First-principles data

Q: What does rVV10 give for bromine at the tellurium position in In3 Te3 Y10 [P-62m] (1 in every 6 substituted) (remark: doubtful: it includes the strain energy of another functional's geometry)?
A: The substitutional energy is 0.56 eV.

Task: estimate the HSE06 result for YAg2Si2 [I4/mmm].
Answer: density of states within about 0.4 eV of the Fermi energy 0.191 states/eV per atom

In the lab, Bi1 Cu1 S2 (Pnma) shows a volume of 21.81 Å³/atom (diffraction).
Q: What does PBEsol give for Bi1 Cu1 S2 [R-3m]?
A: The V/N is 26.7 Å³ per atom.

Task: estimate the HSE06 result for Co1 Mg1 Zn12 [C2/m].
Answer: density of states within about 0.4 eV of the Fermi energy 0.206 states/eV per atom

Task: estimate the HSE06 result for Ac2 As1 Li6 P3 [Cm].
Answer: incompressibility 55 GPa

Task: estimate the r²SCAN+D3(BJ) result for a nanosheet of Hf1 Pt4 S4 Se6 [Cm] (1L).
Answer: CBM depth below vacuum 4.72 eV

Task: estimate the HSE12s result for Ni4Co8Pd3Pt [P3m1].
Answer: calculated E_gap 0.00 eV

Task: estimate the PBEsol result for cobalt at the palladium position (4-fold site) in Al2 Pd3 Y1 [P6₃/mmc] (1 in every 24 substituted).
Answer: substitutional energy 1.21 eV

Task: estimate the r²SCAN result for an Ag1 Pt5(0 1 0) slab [Cmmm] (film 11.8 angstroms in thickness).
Answer: density of states within about 0.2 eV of the Fermi energy 1.103 states/eV per atom

Task: estimate the LDA result for a neutral titanium vacancy (14-fold site) in N1 Ti4 [Cmmm] (Ti-rich case, periodic cell with 30 atoms) (remark: doubtful: it includes the strain energy of another functional's geometry).
Answer: E_form 3.50 eV

Q: What does LDA give for ScCr2Ga4 [I4/mmm] (remark: doubtful: it includes the strain energy of another functional's geometry)?
A: The E_form is -0.30 eV atom⁻¹.

Q: What does r²SCAN+rVV10 give for a Ba2 La1 Rh1(1 0 0) slab [P4/nmm] (film 12.3 angstroms in thickness)?
A: The calculated E_gap is 0.00 eV.

Q: What does SCAN give for the (100) surface of RbLiSe [P4/nmm] (16.0 Å film)?
A: The calculated E_gap is 2.68 eV.

Task: estimate the HSE06 result for a neutral gallium vacancy (site 4 of 8) in As3 Ga8 P2 Sb3 [Pm] (32 atoms per supercell).
Answer: calculated max. energy gap near E_F 0.454 eV and calculated ε(lowest unoccupied) − ε(highest occupied) 0.000 eV

Q: What does r²SCAN+SOC give for an Ag5 Pt6(1 0 0) slab [C2/m] (film 14.7 angstroms in thickness)?
A: The density of states within about 0.2 eV of the Fermi energy is 0.735 states/eV per atom.

Task: estimate the r²SCAN+D3(BJ) result for a neutral fluorine vacancy (site 1 of 6) in Ba1 F12 Rh2 [P-1] (30 atoms per supercell).
Answer: cell spin magnetic moment 7 μB and largest atomic spin magnetic moment 1.044 μB

Task: estimate the r²SCAN result for In1 O4 Ta1 [C2] (remark: doubtful).
Answer: m_h* (harmonic average over directions) 3.353 m_e

Q: What does SCAN give for the (010) surface of Rb2CdO2 [Pbcn] (9.5 Å film) (remark: doubtful: it includes the strain energy of another functional's geometry)?
A: The surface energy σ is 0.59 J m⁻².

Task: estimate the LDA result for a cubic K₂GeF₆(1 1 0) slab (film 11.6 angstroms in thickness).
Answer: ionization energy 8.62 eV

Q: What does r²SCAN+SOC give for an Ag1 Au5(10-10) slab [P-62m] (film 8.6 angstroms in thickness)?
A: The work function Φ is 5.04 eV.

Task: estimate the HISS+SOC result for a Cs1 F1 H2 Na2(0 1 0) slab [Immm] (film 6.9 angstroms in thickness).
Answer: calculated E_gap 4.41 eV

Q: What does r²SCAN give for a neutral Ga-on-Ni antisite (next to 6 Ga, 1 Ge and 6 Ni) in Ni4Ga3Ge [R3] (32-atom cell)?
A: The average outward breathing displacement of the defect's nearest neighbours is 0.039 Å and the largest host-atom relaxation distance is 0.167 Å.

Q: What does r²SCAN+SOC give for bismuth at the antimony position in Pt1 Sb1 Se1 [P2₁3] (1 in every 16 substituted) (remark: doubtful: it includes the strain energy of another functional's geometry)?
A: The substitutional energy is 0.37 eV.

Measurements on undoped Ge1 S2 (phase not stated) find a band gap of 3.4 eV.
Task: estimate the r²SCAN+rVV10 result for cadmium at the germanium position (site 1 of 2) in Ge1 S2 [Fdd2] (1 in every 12 substituted).
Answer: calculated max. energy gap near E_F 2.235 eV and calculated ε(lowest unoccupied) − ε(highest occupied) 2.235 eV